r2SCAN meta-GGA predicts that VNbC in R3m has an atomic volume of 13 Å³/atom. HSE06+BSE gives LaYTa₂O₈ in P2 (-1.2% biaxial strain parallel to (001)) (remark: doubtful) a binding energy E_bind of the lowest momentum-direct exciton of 1.020 eV and a refractive index at 589 nm including excitonic effects of 2.182. HSE06 hybrid DFT predicts that Ti2V3Ni in R-3m (remark: without LO-TO splitting) has a highest Γ-point phonon frequency of 365 1/cm. HSE06 hybrid DFT predicts that PbZn3Se4 in P-43m has a ρ_calc of 5.535 g/cc, a mean nearest-neighbour distance of 2.563 Å, a lattice parameter along the a axis of 5.998 Å and an average distance from the Se site to its 3 nearest neighbors of 2.519 Å. vdW-DF-cx predicts that InAl₅P₃N₃ in P3m1 has a calculated band gap of 0.0 eV. DFT (PBEsol) predicts that Pb6SnSe7 in R-3m has an atomic volume of 28 Å³/atom. r²SCAN+rVV10 gives NiAu₈ in I4/mmm an average DOS within approximately ±0.2 eV of the Fermi level of 0.356 states/eV per atom. DFT (PBEsol) predicts that L12 TaIr₃ (6 GPa) has an average DOS within approximately ±0.2 eV of the Fermi level of 0.352 states/eV per atom and an average band velocity magnitude at EF of 6.255 10⁵ m/s. DFT (PBEsol) predicts that Na3MoO3F3 in R3 (-1.5% biaxial strain in the (0001) plane) (remark: without LO-TO splitting) has a highest Γ-point phonon frequency of 906 1/cm. rVV10 predicts that monoclinic arsenic selenide (under uniaxial strain of -3% in the [001] direction) has an E_strained − E_unstrained of 5.183 meV atom⁻¹ and a uniaxial stress (tension positive) of -2.023 GPa. r²SCAN+D3(BJ) gives PtNO₂F₆ in Cmmm (3 GPa) (remark: without LO-TO splitting) a highest Γ-point phonon frequency of 2453 1/cm. r2SCAN meta-GGA gives SrCaCl₂Br₂ in P1̄ a ρ_calc of 3.240 g/cc, a mean nearest-neighbour distance of 2.867 Å, a lattice parameter along the a axis of 7.305 Å, a b of 7.324 Å, a c of 7.906 Å and an avg. distance from Sr to its 7 NNs of 3.044 Å. DFT (PBEsol) gives Pb₃SnTe₄ in C2/m (remark: doubtful) an average electron effective mass of 0.12 m_e. r2SCAN meta-GGA gives CaHfF₆ in Fm3̄m an atomic volume of 19 Å³/atom. MS2 gives W₂CuPt in P4/mmm (remark: doubtful) an average DOS within approximately ±0.2 eV of the Fermi level of 0.788 states/eV per atom and an average band velocity magnitude at EF of 3.740 10⁵ m/s. PET-OMat-S (machine-learned potential) predicts that ZrMo₂SiC₄ in P3m1 (+1% biaxial strain parallel to (101̄0)) (remark: without LO-TO splitting) has a highest Γ-point phonon frequency of 726 1/cm. vdW-DF-C09 predicts that AsSeCl in P3m1 (-1.5% biaxial strain in the (0001) plane) has a lowest optical phonon frequency at Γ (imaginary shown as negative) of 132.6 1/cm. rev-vdW-DF2 predicts that Pt₃Mg in Cmmm (remark: without LO-TO splitting) has a highest Γ-point phonon frequency of 274 1/cm. DFT (PBEsol) predicts that VWSi₂C₄ in P3m1 has an atomic volume of 11 Å³/atom. PET-OMat-S (machine-learned potential) gives AgIn₅S₄Se₄ in P4̄2m an incompressibility of 26 GPa. HSE06 hybrid DFT predicts that NaCl-type barium monoxide (+1% biaxial strain parallel to (110)) has an atomic volume of 21 Å³/atom. PET-OMat-S (machine-learned potential) gives ordered Sr₀.₅Ca₀.₅O in I4₁/amd (remark: without LO-TO splitting) a highest Γ-point phonon frequency of 340 1/cm. HSE06 hybrid DFT predicts that Zr₆PdIn in Pm3̄ has a heat of formation of -0.3 eV/atom. evGW0@r²SCAN predicts that LiLa2CuO2S2 in P-4m2 (+1.6% biaxial strain in the (100) plane) has a calculated minimum direct band gap of 3.679 eV. PET-MAD-S 1.6+D3(BJ) (machine-learned potential) predicts that germanium(IV) sulfide in P4₂/nmc has an atomic volume of 22 Å³/atom. In the lab, GeS2 (I-42d) shows a volume of 22.88 Å³/atom (diffraction). HSE06 hybrid DFT predicts that Rb₂KIrCl₆ in I4/m has a calculated band gap of 3.6 eV. optB88-vdW predicts that SnPb₂SSe₂ in P3̄m1 has a heat of formation of -0.7 eV/atom. PET-OMat-S+D3(BJ) (machine-learned potential) predicts that Ga₃AlAs₃Sb in R3m (applied [0001]–[11̄00] shear of +2.4%) has a lowest optical phonon frequency at Γ (imaginary shown as negative) of 39.46 1/cm. HSE06 hybrid DFT predicts that ScInN2 in P4/nmm (+1.5% biaxial strain in the (001) plane, other dimensions held) has a calculated minimum direct band gap of 1.742 eV. r2SCAN meta-GGA predicts that Li2Cd2PBi in R3m has a ρ_calc of 5.840 g/cc, a mean nearest-neighbour distance of 2.702 Å, a lattice parameter along the a axis of 4.580 Å, a c of 22.48 Å and an average distance from the Bi site to its 8 nearest neighbors of 2.898 Å. r²SCAN+D3(BJ) gives ZnAsS₃ in C2/m (+1.5% biaxial strain parallel to (001)) (remark: without LO-TO splitting) a highest Γ-point phonon frequency of 415 1/cm. r2SCAN meta-GGA gives Ti4W in I4/m a heat of formation of 0.0 eV/atom.